DFT results

MACE-MPA-0 (machine-learned potential) gives PuNi5 [#191] ((0001) plane strained biaxially by +0.5%) a strain-induced change in total energy of 0.577 meV/atom and a mean biaxial stress (tension positive) of 1.343 GPa.
MS1 gives SrRh2SiGe [P4/nmm] (remark: doubtful) a density of electronic states g(E) within roughly 0.2 eV on either side of the Fermi level of 0.514 states/eV per atom.
PBEsol+DMFT gives RuPt2AgCu4 [R-3m] (+0.5% biaxial strain in the (11-20) plane) a long-time d-shell moment in the paramagnet (maximum over sites) of 0.795 Bohr magnetons, a maximum instantaneous local moment of a d shell of 1.675 Bohr magnetons and a mass enhancement m*/m of 1.407.
Experimentally, unstrained Ge3N4 (Fd-3m) has a refractive index of 2.4 (Brillouin scattering combined with laser ultrasonics). DFT-r2SCAN gives gamma-trigermanium tetranitride (ε_biax = -2.4% in the (110) plane, all other strains zero) an E_onset (α = 10 μm⁻¹) of 4.718 eV, a reflectance (589 nm) of 18.23 %, a n at 589 nm of 2.490, a k (589 nm) of 0.000, a n at 193 nm of 3.126 and a k (193 nm) of 0.785.
MS-PBEl gives Pd3NiAu2 [P4/mmm] (spins alternating (110) planes) a density of electronic states g(E) within roughly 0.4 eV on either side of the Fermi level of 0.800 states/eV per atom and a maximum spin magnetic moment on a single atom of 1.031 Bohr magnetons.
SCAN gives Sb2SO6 [#68] (at the lattice parameters of Sb2SeO6) a hole eff. mass (directional harmonic avg.) of 1.351 m_e and a median optical excitation energy of 6.093 eV.
DFT (LDA) gives LaCoPtSi2 [#129] (spin-polarized, FM) a net magnetic moment μ of 0.08 μ_B/atom.
DFT-HSE06 gives RhCo4Ga5 [#123] (ε_[001] = -0.5%, uniaxial) a net magnetic moment μ of 0.35 μ_B/atom.
TASK predicts that NaHCl2 [#58] (ε_[010] = +4.5%, uniaxial) has a calculated lowest direct bandgap of 8.947 eV.
DFT-r2SCAN predicts that AgCuHgGeSe4 [Ama2] has a mean atomic volume of 25.1 A^3/atom.
DFT-r2SCAN predicts that Ba2IrCoCd4 [#38] has a density of electronic states g(E) within roughly 0.2 eV on either side of the Fermi level of 0.471 states/eV per atom, a spin polarisation of the electronic states near the Fermi level of -1.23 % and a maximum spin magnetic moment on a single atom of 1.704 Bohr magnetons.
r²SCAN0 gives TeAs2 [#164] (uniaxial ε_[1-100] = +1.5%, ε⊥ = 0) (remark: doubtful) a calculated lowest direct bandgap of 0.694 eV.
PET-OMAD-S (machine-learned potential) predicts that Ga7P6Sb [#8] has a minimum optical phonon frequency ω_min at the Γ point (imaginary modes negative) of 54.34 cm⁻¹.
DFT-r2SCAN gives a nanosheet of NbSnSe4 (in-plane strain: +1%, biaxial) a density of electronic states g(E) within roughly 0.2 eV on either side of the Fermi level of 0.468 states/eV per atom, a strain-induced change in total energy of 1.909 meV/atom and a mean in-plane 2D stress (positive = tensile) of 0.677 N/m.
r²SCAN+rVV10 gives Ni2Cu7 [P-31m] a density of electronic states g(E) within roughly 0.2 eV on either side of the Fermi level of 0.492 states/eV per atom.
PET-OMat-S (machine-learned potential) gives Ta4HfW5 [#123] (remark: without LO-TO splitting) an ω_max(Γ) of 185 cm⁻¹.
DFT-r2SCAN gives TaV7 [#139] a bulk modulus K of 192 GPa.
DFT-PBEsol predicts that SrInCuS2Se [#63] has a mean atomic volume of 21.4 A^3/atom.
DFT-r2SCAN predicts that ZnIn2SnP4 [Pmm2] has a mean atomic volume of 24.2 A^3/atom.
r²SCAN+D3(BJ) gives As2S3 (arsenious sulfide) [#62] (remark: doubtful) a hole eff. mass (directional harmonic avg.) of 1.137 m_e.
DFT-HSE06 gives NaH (sodium hydride) [#225] a calculated band gap of 4.87 eV.
DFT-HSE06 predicts that SrZrO3 [Pnma] (+2.4% uniaxial strain along [100], other dimensions held) has a calculated lowest direct bandgap of 5.284 eV, a strain-induced change in total energy of 6.643 meV/atom and a uniaxial tensile stress (negative in compression) of 6.331 GPa.
DFT-PBEsol predicts that Sc3In3SnSe8 [R-3m] has a mean atomic volume of 25.5 A^3/atom.
PBEsol+DMFT gives NiTi [#157] (ε_[0001] = -2%, uniaxial) a long-time d-shell moment in the paramagnet (maximum over sites) of 0.301 Bohr magnetons, a maximum instantaneous local moment of a d shell of 1.659 Bohr magnetons and a mass enhancement m*/m of 1.316.
DFT-HSE06 gives Sr4SbPBr2 [P21/m] a ΔEf of -1.68 eV/atom.
PET-MAD-S 1.6 (machine-learned potential) gives WMo2TaO8 [#10] a mean atomic volume of 11.2 A^3/atom.
r²SCAN+D3(BJ) predicts that SnF4 (stannic fluoride) [#15] (under 2 GPa pressure) (remark: doubtful) has a hole eff. mass (directional harmonic avg.) of 2.556 m_e.
DFT-PBEsol predicts that Hf5Fe4Cu [#123] has a density of electronic states g(E) within roughly 0.2 eV on either side of the Fermi level of 0.473 states/eV per atom.
DFT-r2SCAN predicts that CoPd2PtGe8 [#5] has a ΔEf of -0.14 eV/atom.
DFT-r2SCAN predicts that Ni4FeAl5 [#123] has a density of electronic states g(E) within roughly 0.2 eV on either side of the Fermi level of 0.446 states/eV per atom.
SevenNet-l3i5 (machine-learned potential) predicts that Ti2Rh [#139] (uniaxial ε_[001] = +3%, ε⊥ = 0) has a strain-induced change in total energy of 6.595 meV/atom and a uniaxial tensile stress (negative in compression) of 4.410 GPa.
MACE-MPA-0+D3(BJ) (machine-learned potential) predicts that Mg5SnS4Te2 [P3m1] has a ΔEf of -1.01 eV/atom.